cubic Cs3AlF6, uniaxial strain ε = +0.5% along [110] / r2SCAN / volume 19.9 A^3/atom; vs expt.: unstrained Cs3AlF6 (Fm-3m): volume 20.26 Å³/atom (diffraction)